Q: What does PBE0@PBE give for the trigonal ordered Cd0.5Zn0.5Te (11-20) surface (P3m1, no. 156) (thickness t = 6.6 Å)?
A: The electron affinity χ is 2.94 eV.

Task: estimate the PBE result for a (100) slab of tetragonal In2GaSb3 (indium gallium antimonide) (I-4m2, no. 119) (thickness t = 6.9 Å).
Answer: electron affinity χ 4.35 eV

In the lab, SnO2 (P42/mnm) shows an electron affinity of 4.8 eV.
Q: What does SCAN give for the rutile SnO2 (001) surface (thickness t = 8.0 Å)?
A: The electron affinity χ is 5.83 eV.

Q: What does PBE give for a (11-20) slab of trigonal SnGe2 (tin germanide) (P3m1, no. 156) (4.2 Å thick hydrogen-passivated film)?
A: The electron affinity χ is 3.27 eV.

Experiment gives MoS2 (P63/mmc) an electron affinity of 4 eV.
Task: estimate the LDA result for a sheet of 3R-MoS2 (R3m) (1 layer).
Answer: electron affinity χ 4.23 eV

Q: What does PBE0@PBE give for the orthorhombic ordered InSe0.5S0.5 (100) surface (Pmn21, no. 31) (thickness t = 4.1 Å)?
A: The electron affinity χ is 3.96 eV.

When NaCl (Fm-3m) is measured, the electron affinity is 0.8 eV (published photoelectric threshold minus luminescence-excitation gap).
Task: estimate the PBEsol result for the B1 NaCl (110) surface (thickness t = 21.8 Å).
Answer: electron affinity χ 1.85 eV

Task: estimate the r2SCAN+rVV10 result for a nanosheet of rhombohedral BiSbTe3 (R3m, no. 160) (layer count 1) (remark: doubtful).
Answer: electron affinity χ 4.22 eV

In experiments on ZrO2 (phase not stated), the electron affinity is 2.5 eV.
Task: estimate the PBE result for the anatase-type ZrO2 (110) surface (thickness t = 4.3 Å).
Answer: electron affinity χ 2.56 eV

Task: estimate the PW91 result for a (11-20) slab of trigonal Cd2ZnTe3 (cadmium zinc telluride) (P3m1, no. 156) (thickness t = 4.5 Å).
Answer: electron affinity χ 2.99 eV

Task: estimate the PBEsol result for a nanosheet of SnO (tin oxide).
Answer: electron affinity χ 2.53 eV

Task: estimate the r2SCAN+rVV10 result for the (11-20) surface of SnGe3 (R3m) (4.2 Å film, hydrogen-capped).
Answer: electron affinity χ 3.13 eV

Q: What does PBE+rVV10L give for a nanosheet of 2H-WTe2 (P63/mmc, no. 194) (thickness of 2 layers)?
A: The electron affinity χ is 3.67 eV.

Q: What does PBE give for a (11-20) slab of rhombohedral Na3Ag2Cl5 (sodium silver chloride) (R-3m, no. 166) (thickness t = 6.1 Å)?
A: The electron affinity χ is 2.87 eV.

Q: What does WC give for the (010) surface of Cd3ZnSSe3 (Cm) (4.2 Å film)?
A: The electron affinity χ is 3.44 eV.

Q: What does LDA give for a nanosheet of ordered SnSTe0.25Se0.75 (remark: doubtful)?
A: The electron affinity χ is 5.19 eV.

Q: What does r2SCAN give for a nanosheet of orthorhombic CdSn5O6 (cadmium tin oxide) (Pmm2, no. 25) (layer count 1) (remark: doubtful)?
A: The electron affinity χ is 3.21 eV.

Q: What does SCAN give for the (010) surface of In3GaN4 (Cm) (8.6 Å film)?
A: The electron affinity χ is 4.85 eV.

Task: estimate the PBE+D3(BJ) result for the orthorhombic ordered Ga0.2Al0.8Sb (100) surface (Imm2, no. 44) (thickness t = 6.5 Å).
Answer: electron affinity χ 4.61 eV

Q: What does r2SCAN give for a (010) slab of monoclinic RbInBr4 (rubidium indium bromide) (P21/c, no. 14) (thickness t = 3.6 Å)?
A: The electron affinity χ is 3.75 eV.

Task: estimate the PBEsol result for a (110) slab of tetragonal Cs2NiO2 (cesium nickel oxide) (I4/mmm, no. 139) (thickness t = 12.3 Å).
Answer: electron affinity χ 2.70 eV

Measurements on LiF (Fm-3m) find an electron affinity of 1 eV (nanostructure, 15 nm nanocrystalline film on Si(001), not epitaxial, (e).
Q: What does HSE06@PBE give for the (110) surface of LiF (Fm-3m) (12.9 Å film)?
A: The electron affinity χ is 0.91 eV.

Task: estimate the PW91 result for a nanosheet of ordered W0.5Mo0.5Te0.5Se1.5 (remark: doubtful).
Answer: electron affinity χ 3.46 eV

Q: What does PBE+D3(BJ) give for a sheet of InSb2Se4Br (C2/m) (1 layer)?
A: The electron affinity χ is 4.40 eV.